DFT results

crystal	symmetry	expt.	theory	r2SCAN electronic dielectric constant
K2LaIO6	P-31c	-	r2SCAN	2.84
GeAsH	P2_13	-	r2SCAN	8.74
CaHg2I2	P-3m1	-	r2SCAN	4.86
Ba2MgF6	Fm-3m	-	r2SCAN	2.41
ordered TlSe0.5S0.5	Fmmm	-	r2SCAN	9.54
CsAlSeI2	Immm	-	r2SCAN	3.47
Rb5Lu(O2)4	I222	-	r2SCAN	2.43
K2P3	Fddd	-	r2SCAN	4.53
Sr2Sb2O2S3	P2/c	-	r2SCAN	6.85
CdSb2O6	P-31m	-	r2SCAN	3.83
Ba3Y2O6	I4/mmm	-	r2SCAN	3.86
ordered K0.5Na0.5C	P2_13	-	r2SCAN	2.48
SrSO4·H2O	C2/c	-	r2SCAN	2.22
cesium calcium chloride	P6_3/mmc	-	r2SCAN	2.62
PbLa2Se4	I-42d	-	r2SCAN	10.02
LaThI6	I4/m	-	r2SCAN	8.23
Na2CuAlAs2	Pccm	-	r2SCAN	8.84
Cs2NiTe2	Immm	-	r2SCAN	6.56
CsScSiO4	F-43m	-	r2SCAN	2.59
KGaSn2Se6	P1	-	r2SCAN	6.12
Sr2SiP4	I-42d	-	r2SCAN	8.77
Li2HfTeO6	R3	-	r2SCAN	3.86
Ca3MgSi2O8	P21/c	-	r2SCAN	3.04
NaTaWO6	R3	-	r2SCAN	3.56
Rb2NaTaS4	C2	-	r2SCAN	3.30
bismuth telluride iodide	P3m1	electronic permittivity = 19 (in the basal plane)	r2SCAN	10.14
(NH4)2S4	C2	-	r2SCAN	3.42
Si2O3(OH)2·2H2O	Fdd2	-	r2SCAN	2.03
barium sulfate	I4_1/amd	-	r2SCAN	2.58
Ba2NbO3N	Cmcm	-	r2SCAN	5.92
KSc2InSe4	P2/m	-	r2SCAN	8.39
Pb3(CO3)2F2	C2	-	r2SCAN	3.95